wurtzite InAs (P63mc), +1.6% uniaxial strain along [0001]
functional: vdW-DF2
average volume per atom: 32.8 A^3/atom
lab value: unstrained InAs (F-43m): volume = 27.79 Å³/atom (diffraction)

AlAsPTl (R3m)
functional: r²SCAN+D3(BJ)-ATM
average volume per atom: 24.8 A^3/atom

HfSc3Ta4Ga4 (I4mm)
functional: PBEsol
average volume per atom: 18.7 A^3/atom

AgCuIn<sub>2</sub>Te<sub>4</sub> (I-4)
functional: PBE0
average volume per atom: 32.3 A^3/atom

C<sub>4</sub>Hf<sub>2</sub>SiTi (P3m1)
functional: PBEsol
average volume per atom: 13.7 A^3/atom

BaMg2AgAl (I4mm)
functional: HISS+SOC
average volume per atom: 27.4 A^3/atom

C<sub>4</sub>Ge<sub>3</sub>Pb (P-6m2)
functional: rev-vdW-DF2
average volume per atom: 17.6 A^3/atom

InGaAlP3 (Cmc21)
functional: PET-MAD-S 1.6 (machine-learned potential)
average volume per atom: 22.1 A^3/atom

CuHfMnRh (F-43m)
functional: LDA
average volume per atom: 14.4 A^3/atom

TiPdCuAu (I-4m2)
functional: r2SCAN
average volume per atom: 14.8 A^3/atom

CsCdGaCl6 (P312)
functional: r²SCAN+SOC
average volume per atom: 32.2 A^3/atom

SrCaTiPtO6 (I-4)
functional: LDA
average volume per atom: 11.3 A^3/atom

La2I5Br (Amm2)
functional: HSE06+D3(BJ)
average volume per atom: 35.8 A^3/atom

NbPd<sub>6</sub>Sb (P4/mmm)
functional: optB88-vdW
average volume per atom: 16.2 A^3/atom

HfNi2Si2 (I4/mmm), at 20 GPa
functional: PET-MAD-S 1.6 (machine-learned potential)
average volume per atom: 12.1 A^3/atom

BCaIr (P-6m2)
functional: LDA
average volume per atom: 16.1 A^3/atom

NiTa<sub>2</sub>W (P4/mmm)
functional: EAM (force field)
average volume per atom: 15.5 A^3/atom

LiSSeY (R3m)
functional: SevenNet-0+D3(BJ) (machine-learned potential)
average volume per atom: 20.8 A^3/atom

BaLi<sub>4</sub>P<sub>4</sub>Sr<sub>3</sub> (C2/m)
functional: LDA
average volume per atom: 21.7 A^3/atom

Ag<sub>2</sub>Hg<sub>2</sub>LaMg (P-3m1)
functional: r²SCAN+D3(BJ)
average volume per atom: 22.7 A^3/atom

InLi<sub>2</sub>Ru (F-43m)
functional: SevenNet-l3i5 (machine-learned potential)
average volume per atom: 15.7 A^3/atom

Na3PoF (Pm-3m)
functional: PET-MAD-S 1.6 (machine-learned potential)
average volume per atom: 21.2 A^3/atom

Pb<sub>6</sub>S<sub>5</sub> (C2/m)
functional: PBEsol
average volume per atom: 26.7 A^3/atom

AuIn<sub>2</sub>Pd<sub>2</sub>Sb (R-3m)
functional: PET-OMAD-S (machine-learned potential)
average volume per atom: 20.0 A^3/atom

Sc<sub>2</sub>Te<sub>3</sub> (C2/c), 6 GPa
functional: PET-OMAD-S (machine-learned potential)
average volume per atom: 25.5 A^3/atom
lab value: Sc2Te3 (Fddd) at ambient pressure: volume = 29.41 Å³/atom (298 K, diffraction)

AlN<sub>3</sub>Sc<sub>2</sub> (I4/mmm), under biaxial strain of -1% in the (001) plane
functional: PBEsol
average volume per atom: 10.2 A^3/atom

ordered Sr<sub>0.5</sub>Ca<sub>0.5</sub>Cu (Fm-3m)
functional: LDA
average volume per atom: 22.1 A^3/atom

Ca<sub>3</sub>GeO (Imma)
functional: r2SCAN
average volume per atom: 20.9 A^3/atom
lab value: Ca3GeO (Pm-3m): volume = 21.14 Å³/atom (diffraction)

Cr6S (P-31m)
functional: BLYP
average volume per atom: 13.0 A^3/atom

HfLa<sub>2</sub>N<sub>2</sub>O<sub>4</sub>Zr (C2)
functional: r2SCAN
average volume per atom: 14.0 A^3/atom

Ag<sub>2</sub>BSe<sub>4</sub>Tl (I-4)
functional: HSE06
average volume per atom: 24.1 A^3/atom

Al<sub>6</sub>BGaN<sub>8</sub> (F-43m), 6 GPa
functional: r2SCAN
average volume per atom: 9.7 A^3/atom